## MnB [Cmcm]
HSE06 results
remark: doubtful; without LO-TO splitting
top optical phonon: 800 cm⁻¹

## InGa3NP2As [Pmm2], +1.5% biaxial strain in the (001) plane
MACE-MPA-0 (machine-learned potential) results
remark: without LO-TO splitting
top optical phonon: 443 cm⁻¹

## Mg3BN3 [P4/mmm]
PET-MAD-S 1.6 (machine-learned potential) results
remark: without LO-TO splitting
top optical phonon: 1748 cm⁻¹

## NaCl-type GaN
r²SCAN results
remark: without LO-TO splitting
top optical phonon: 264 cm⁻¹
experiment: GaN (F-43m): highest zone-centre phonon = 552 cm⁻¹

## SnPbSi2CGe3 [Cm]
HSE06 results
remark: without LO-TO splitting
top optical phonon: 680 cm⁻¹

## WSSe [P-6m2], +3.6% shear strain between [1-100] and [0001]
SevenNet-0+D3(BJ) (machine-learned potential) results
remark: without LO-TO splitting
top optical phonon: 400 cm⁻¹
experiment: WSSe (P3m1): highest zone-centre phonon = 422 cm⁻¹ (film, 1 layer, 10 K, Raman)

## SnHgSe2 [P63mc]
LDA results
remark: without LO-TO splitting
top optical phonon: 213 cm⁻¹

## PdNi2Al [P4/mmm], -1% uniaxial strain along [001]
HISS results
remark: without LO-TO splitting
top optical phonon: 251 cm⁻¹

## MoFeCoSi [F-43m]
PBEsol results
remark: without LO-TO splitting
top optical phonon: 300 cm⁻¹

## MnAl [Pm-3m]
r²SCAN results
remark: without LO-TO splitting
top optical phonon: 313 cm⁻¹

## TiPH [F-43m]
HSE12 results
remark: without LO-TO splitting
top optical phonon: 429 cm⁻¹

## Pt3Ni2Au [P4/mmm], under 5 GPa pressure
EAM (force field) results
remark: without LO-TO splitting
top optical phonon: 243 cm⁻¹

## RuRh4Ga5 [P4/mmm]
r²SCAN results
remark: without LO-TO splitting
top optical phonon: 253 cm⁻¹

## NaH2SI [Pmma]
r²SCAN results
remark: without LO-TO splitting
top optical phonon: 2568 cm⁻¹

## AlOCl [Pmmn]
rev-vdW-DF2 results
remark: without LO-TO splitting
top optical phonon: 794 cm⁻¹

## In3AlAs2Sb2 [Pmm2], +3% strain applied along the [010] axis
PBEsol results
remark: without LO-TO splitting
top optical phonon: 309 cm⁻¹

## hexagonal InN, uniaxial ε_[11-20] = -2.4%, ε_⊥ = 0
r²SCAN results
remark: without LO-TO splitting
top optical phonon: 593 cm⁻¹
experiment: InN (F-43m): highest zone-centre phonon = 457 cm⁻¹ (film, Raman scattering)

## MgHg4S3Te2 [R3m]
PBEsol results
remark: without LO-TO splitting
top optical phonon: 281 cm⁻¹

## Nb10CoRh [C2/m], -3% biaxial strain in the (100) plane
r²SCAN results
remark: without LO-TO splitting
top optical phonon: 259 cm⁻¹

## Li2Ta2SeS3 [P3m1], -1.5% strain applied along the [1-100] axis
PBEsol results
remark: without LO-TO splitting
top optical phonon: 453 cm⁻¹

## La2FeZnO6 [R-3], under 10 GPa pressure
r²SCAN results
remark: doubtful; without LO-TO splitting
top optical phonon: 702 cm⁻¹

## In4GaAs5 [R3m]
PBEsol results
remark: without LO-TO splitting
top optical phonon: 245 cm⁻¹
experiment: In0.8Ga0.2As (alloy, F-43m): highest zone-centre phonon = 250 cm⁻¹ (far-infrared reflectivity)

## PtCl2Br2 [P2/m]
r2SCAN+D3(BJ) results
remark: doubtful; without LO-TO splitting
top optical phonon: 331 cm⁻¹

## InGa5As6 [P31m]
GFN1-xTB (tight binding) results
remark: without LO-TO splitting
top optical phonon: 242 cm⁻¹